{"compound": "YbZnSn", "space_group": "No. 186", "expt.": "volume = 23.32 Å³/atom (diffraction)", "method": "r²SCAN+rVV10", "volume [Å³/atom]": 22.3}
{"compound": "(110)-oriented ScSeS surface", "space_group": "No. 2", "system": "11.5 Å film", "method": "DFT-PBEsol", "EA [eV]": 4.57}
{"compound": "Ca₂LaIr", "space_group": "No. 62", "method": "r²SCAN-L", "electronic DOS in a window of about ±0.4 eV centered on the Fermi energy [states/eV per atom]": 0.822}
{"compound": "Ga₂SSeTe", "space_group": "No. 8", "method": "DFT-PBEsol", "harmonic mean of the directional hole effective masses [mₑ]": 0.588, "VRH shear modulus G [GPa]": 18.52, "VRH Young's modulus [GPa]": 45.97, "Voigt-Reuss-Hill Poisson ratio ν_VRH": 0.241, "speed of sound (longitudinal, polycrystalline) [km s⁻¹]": 3.331}
{"compound": "(100)-oriented HfNiGe surface", "space_group": "No. 62", "system": "6.4 Å film", "method": "DFT-r2SCAN", "workfunction [eV]": 4.56}
{"compound": "(001)-oriented Pt₂NiCu₃ surface", "space_group": "No. 141", "system": "16.5 Å film", "method": "EAM (force field)", "specific surface energy [J m-2]": 2.55}
{"compound": "In₂AlN₃", "space_group": "No. 156", "system": "neutral vacant In site (site 2 of 4), 36-atom cell, from the pure elements", "method": "DFT (LDA)", "remark": "doubtful: it includes the strain energy of another functional's geometry", "formation energy [eV]": 6.87}
{"compound": "(010)-oriented RbH₂OF surface", "space_group": "No. 62", "system": "6.2 Å film", "method": "BLYP", "EA [eV]": 1.37}
{"compound": "pinchite (Hg₅O₄Cl₂)", "system": "neutral vacant Hg site (site 3 of 3), 44-atom cell", "method": "DFT-r2SCAN", "mean radial shift ⟨Δr⟩ of the defect's first neighbours (negative if inward) [Å]": 0.156, "largest host-atom relaxation distance [Å]": 0.396}
{"compound": "(101̄0)-oriented Sc₆ZnTe₂ surface", "space_group": "No. 189", "system": "20.0 Å film", "method": "DFT-PBEsol", "workfunction [eV]": 3.51}
{"compound": "PtAg5", "space_group": "P4/mmm", "method": "rev-vdW-DF2", "remark": "doubtful: it includes the strain energy of another functional's geometry", "heat of formation [eV/atom]": 0.01}
{"compound": "LaPd₂GeSb", "space_group": "No. 67", "system": "substitutional Si impurity at the Ge site, 1 in 6", "method": "DFT-r2SCAN", "electronic DOS in a window of about ±0.4 eV centered on the Fermi energy [states/eV per atom]": 0.409}
{"compound": "Mo2CoAl9", "space_group": "P1", "system": "neutral Al vacancy (site 5 of 5), 36-atom cell", "method": "DFT-r2SCAN", "mean radial shift ⟨Δr⟩ of the defect's first neighbours (negative if inward) [Å]": -0.039, "largest host-atom relaxation distance [Å]": 0.139}
{"compound": "(110)-oriented BeCdSe₂ surface", "space_group": "No. 26", "system": "13.5 Å film", "method": "DFT-PBEsol", "specific surface energy [J m-2]": 0.33}
{"compound": "Ba₃NiO₄", "space_group": "No. 167", "system": "substitutional Ga impurity at the Ni site, 1 in 4", "method": "r²SCAN+rVV10", "total magnetic moment per cell [Bohr magnetons]": 5, "highest spin magnetic moment among all atomic sites [Bohr magnetons]": 1.307}
{"compound": "Ca₂MgO₃", "space_group": "No. 164", "method": "TASK", "harmonic mean of the directional hole effective masses [mₑ]": 1.045}
{"compound": "(010)-oriented Ru₂Si surface", "space_group": "No. 62", "system": "8.0 Å film", "method": "BEEF-vdW", "electronic DOS in a window of about ±0.2 eV centered on the Fermi energy [states/eV per atom]": 0.783}
{"compound": "Nb", "system": "(001)-oriented film, about 14 Å thick, with Mo for the outermost Nb", "method": "DFT-r2SCAN", "calculated E_g [eV]": 0.00}
{"compound": "Ir₈Rh₂Co", "space_group": "No. 12", "method": "DFT-HSE06", "remark": "doubtful: it includes the strain energy of another functional's geometry", "heat of formation [eV/atom]": -0.03}
{"compound": "(110)-oriented Ti₂MnIn surface", "space_group": "No. 123", "system": "8.5 Å film", "method": "r²SCAN+rVV10", "specific surface energy [J m-2]": 2.06}
{"compound": "hcp Ag", "system": "Hf at a substitutional site, 1 in 36", "method": "DFT-r2SCAN", "electronic DOS in a window of about ±0.4 eV centered on the Fermi energy [states/eV per atom]": 0.308}
{"compound": "IrCoGa2", "space_group": "P4/mmm", "system": "Cu substituting for Co, 1 in 8", "method": "DFT-PBEsol", "remark": "doubtful", "total magnetic moment per cell [Bohr magnetons]": 0.000}
{"compound": "L12 MnPt₃", "space_group": "No. 221", "system": "substitutional Pd impurity at the Mn site, 1 in 8", "method": "PET-OMat-S (machine-learned potential)", "ΔE_sub [eV]": 1.42}
{"compound": "ZrSn2SSe5", "space_group": "Cm", "system": "sheet, 2 layers", "method": "rVV10", "remark": "doubtful", "IP [eV]": 6.06}
{"compound": "Y3AuAl3Si2", "space_group": "P31m", "method": "DFT-r2SCAN", "electronic DOS in a window of about ±0.4 eV centered on the Fermi energy [states/eV per atom]": 0.422}
{"compound": "(010)-oriented AgTl₂CrCl₆ surface", "space_group": "No. 12", "system": "6.9 Å film", "method": "DFT-r2SCAN", "net magnetization [μ_B/atom]": 0.30}
{"compound": "SrPdAuAs₂", "system": "(100)-oriented film, about 9 Å thick (on the ordered crystal's own axes)", "method": "HISS+SOC", "calculated E_g [eV]": 0.00}
{"compound": "(010)-oriented SrZrO₃ surface", "space_group": "No. 15", "system": "10.0 Å film", "method": "optB86b-vdW", "calculated E_g [eV]": 2.73}
{"compound": "(112̄0)-oriented ULa₂O₆ surface", "space_group": "No. 164", "system": "7.8 Å film", "method": "HISS+SOC", "EA [eV]": 2.16}
{"compound": "BaLaFeBiO₆", "space_group": "No. 8", "system": "neutral Bi self-interstitial, 30-atom cell", "method": "DFT-PBEsol", "electronic DOS in a window of about ±0.4 eV centered on the Fermi energy [states/eV per atom]": 0.354, "spin polarization around the Fermi energy [%]": -43.55, "total magnetic moment per cell [Bohr magnetons]": 11.12, "highest spin magnetic moment among all atomic sites [Bohr magnetons]": 3.011}
{"compound": "YNi4Ga2Al", "space_group": "R-3m", "system": "(11-20) surface, 6.0 Å film", "method": "DFT-r2SCAN", "workfunction [eV]": 4.48}
{"compound": "ScNi4As2", "space_group": "P42/mnm", "system": "(001) surface, 7.4 Å film", "method": "DFT-r2SCAN", "electronic DOS in a window of about ±0.2 eV centered on the Fermi energy [states/eV per atom]": 0.925}